Simulation summary

Q: What does r2SCAN give for CuNbO$_3$ (space group R-3) (remark: doubtful)?
A: The effective mass of electrons is 2.50 m₀.

Q: What does r2SCAN+D3(BJ) give for Ta$_2$Se (space group P4/nmm)?
A: The unit-cell edge length a is 3.364 angstrom and the length of lattice vector c is 9.906 angstrom.
When it is measured, a = 3.375, c = 9.832 Å (diffraction).